Calculated properties

formula & space group & case & method & remark & result & experiment \\
\hline
Hf3ZrSe8 & C2/m & - & PBE+D3(BJ) & - & theoretical band-gap energy 0.18 eV & - \\
LaCuOSe & P4/nmm, #129 & - & HSE06 hybrid DFT & - & theoretical Eg^dir 2.729 eV & band gap 2.8 eV (ZrCuSiAs type) \\
CrTeO6 & P4mm & at 5 GPa & DFT (PBEsol) & doubtful & N(E) within ~0.2 eV of EF 0.117 states/eV per atom & - \\
Sr2HfSnO6 & P4/mmm, #123 & - & r2SCAN meta-GGA & - & theoretical Eg^dir 4.494 eV & - \\
ordered NbAs0.25P0.75 & C2, #5 & (001) biaxial strain, ε∥ = -3%, ε⊥ = 0 & DFT-LDA & doubtful & N(E) within ~0.2 eV of EF 0.093 states/eV per atom; total energy per atom referenced to zero strain 50.17 meV per atom & - \\
CuCo3 & R-3m, #166 & - & PET-OMat-S (machine-learned potential) & - & lowest optical-branch frequency at the BZ center (negative for an imaginary mode) 92.14 cm^-1 & - \\
CrNbC2 & R-3m, #166 & - & DFT (PBE) & - & heat of formation -0.22 eV atom⁻¹ & - \\
HfZr3Si2Ge2 & Pm, #6 & - & PET-MAD-S 1.6 (machine-learned potential) & - & Voigt–Reuss–Hill shear modulus 77.18 GPa; modulus of elasticity (Hill average) 192.1 GPa; Poisson's ratio from the Hill-averaged bulk and shear moduli 0.244; longitudinal wave velocity of the polycrystalline aggregate 5.508 km s⁻¹; vt (polycrystal) 3.204 km s⁻¹; Debye temperature (elastic) 403.5 K & - \\
CaNi4B & P6/mmm, #191 & - & DFT (PBE) & - & magnetic moment 0.00 μ_B/atom & - \\
MoAl3 & I4/mmm & +1.6% uniaxial strain along [110], other dimensions held & EAM (force field) & doubtful: it relaxed to a cell whose proportions differ from the given one's by over 8% & total energy per atom referenced to zero strain 1.066 meV per atom; σ_uniaxial (tensile > 0) 1.171 GPa & - \\
AlB2Sb3 & P-6m2, #187 & - & PBE+D3(BJ) & - & average volume per atom 21.9 Å³/atom & - \\
Zr2SiGeTe8 & Pmmm, #47 & - & PET-OMat-S (machine-learned potential) & without LO-TO splitting & highest optical phonon frequency at Γ 258 cm^-1 & - \\
LaAuCdCu & F-43m, #216 & P = 4 GPa & DFT (PBEsol) & - & average volume per atom 20.2 Å³/atom & - \\
spinel ZnGa2O4 & - & +3% strain along [111], no Poisson relaxation & GFN1-xTB (tight binding) & - & total energy per atom referenced to zero strain 4.785 meV per atom; σ_uniaxial (tensile > 0) 4.189 GPa & - \\
RuNi & P3m1 & - & DFT (PBEsol) & - & N(E) within ~0.2 eV of EF 1.365 states/eV per atom & - \\
AlS & I4/mcm, #140 & P = 2 GPa & PET-OMat-S (machine-learned potential) & - & average volume per atom 19.9 Å³/atom & - \\
ordered Ge0.25Si0.75 & P3m1, #156 & - & DFT (PBEsol) & - & average volume per atom 20.7 Å³/atom & - \\
Co2Ni2CuPd & P3m1, #156 & -2% [0001] uniaxial strain & MACE-MPA-0 (machine-learned potential) & - & average volume per atom 11.9 Å³/atom & - \\
A15 Cr3Ga & - & at the lattice parameters of V3Ga & DFT (PBE) & - & N(E) within ~0.2 eV of EF 0.807 states/eV per atom; maximum local spin moment 0.000 μ_B & - \\
CoNiGe2 & Pmm2, #25 & - & DFT (PBEsol) & - & N(E) within ~0.2 eV of EF 0.475 states/eV per atom; average Fermi velocity 3.380 10⁵ m/s; spin polarisation in the vicinity of the Fermi level -42.35 %; maximum local spin moment 0.374 μ_B & - \\
Ge-I & - & - & Tersoff (force field) & - & Voigt–Reuss–Hill shear modulus 58.05 GPa; modulus of elasticity (Hill average) 138.7 GPa; relative energy E_rel (reference: P43212 structure) -484.7 meV per atom; Poisson's ratio from the Hill-averaged bulk and shear moduli 0.195; estimated Vickers hardness (empirical correlation) 8.765 GPa; longitudinal wave velocity of the polycrystalline aggregate 5.361 km s⁻¹ & shear modulus 52 GPa (300 K, sqrt(C44(C11-C12)/2) from single-crystal constants), Young's modulus 130 GPa, Poisson's ratio 0.278 (close to -s12/s11, cube-axis value), microindentation hardness 7.8 GPa, longitudinal speed of sound 5.41 km/s \\
SnSi2 & I-4m2, #119 & (110) biaxial strain, ε = +0.8% & GFN1-xTB (tight binding) & - & lowest optical-branch frequency at the BZ center (negative for an imaginary mode) 38.27 cm^-1 & - \\
Pb2CGe & P-4m2, #115 & - & r2SCAN meta-GGA & - & crystallographic density Dx 8.280 g/cm^3; mean nearest-neighbor separation 2.471 Å; unit cell dimension a 4.087 Å; unit-cell edge length c 5.991 Å; average nearest-neighbor distance at the 2-coordinate Pb site 2.400 Å & - \\
Hg3SSeTe & P3m1, #156 & - & Stillinger-Weber (force field) & - & lowest optical-branch frequency at the BZ center (negative for an imaginary mode) 35.55 cm^-1 & - \\
NiO & R-3m, #166 & - & PBE+rVV10L+U & - & maximum local spin moment 1.739 μ_B & ordered moment 1.8 μB (NaCl type, rhombohedrally distorted, for Ni) \\
ordered MoSe0.5Te1.5 & P3m1, #156 & - & r²SCAN+rVV10 & - & average volume per atom 24.3 Å³/atom & - \\
ordered SnS1.6Se0.4 & P3m1, #156 & - & MACE-MPA-0+D3(BJ) (machine-learned potential) & - & bulk modulus 38 GPa & - \\
Ba2MnCdO4 & P4/mmm, #123 & (001) biaxial strain, ε = -1.2% & MACE-MPA-0 (machine-learned potential) & - & average volume per atom 18.5 Å³/atom & - \\
Mo3NbS8 & P-6m2, #187 & - & PBE+D3(BJ) & - & average volume per atom 17.6 Å³/atom & - \\
anatase (TiO2) & - & P = 6 GPa & DFT (PBEsol) & - & unit cell dimension a 3.758 Å; unit-cell edge length c 9.335 Å; crystallographic density Dx 4.024 g/cm^3; mean nearest-neighbor separation 1.915 Å; shortest bond length from O to its first coordination sphere 1.915 Å; maximum distance from O to its first-shell neighbors 1.966 Å & TiO2 (anatase, I41/amd) at ambient pressure: a = 3.784, c = 9.515 Å, density 3.9 g/cm³ \\
Cd2Hg3Se3Te2 & R3m, #160 & - & Stillinger-Weber (force field) & - & Voigt–Reuss–Hill shear modulus 19.47 GPa; modulus of elasticity (Hill average) 51.37 GPa; elastic constant C11 75.12 GPa; elastic constant C12 34.36 GPa; elastic constant C13 32.16 GPa; elastic constant C33 79.34 GPa & - \\
PtPdSi2 & Pmn21 & +2.4% uniaxial strain along [100] & DFT (PBEsol) & - & unit cell dimension a 3.624 Å; b 5.512 Å; unit-cell edge length c 5.928 Å; crystallographic density Dx 10.03 g/cm^3; mean nearest-neighbor separation 2.421 Å; shortest bond length from Pd to its first coordination sphere 2.411 Å & - \\